With PET-MAD-S 1.6 (machine-learned potential), we obtain for SiC (space group Pmm2, no. 25) an atomic volume of 10.6 Å^3/atom. In experiments on SiC (51-layer polytype, R3m), the volume is 10.34 Å³/atom (diffraction).